Simulation summary

With r2SCAN meta-GGA, we obtain for CrMn5Mo4Ni2 in C2/m, no. 12 a volume of 12.2 Å³/atom. Calculations on MnFe2Co4Pd2 in P3m1 with PET-OMat-S (machine-learned potential) yield a volume of 12.4 Å³/atom. Calculations on CH6N4O4 in P2_1/c, no. 14 (at 4 GPa) with PET-MAD-S 1.6+D3(BJ) (machine-learned potential) yield a volume of 7.5 Å³/atom. In the lab, CH6N4O4 (P21/c) at ambient pressure shows a volume of 9.09 Å³/atom (296 K, diffraction). Calculations on Mo2FeTe4 in P-1 with PET-OMat-S (machine-learned potential) yield a volume of 24.9 Å³/atom.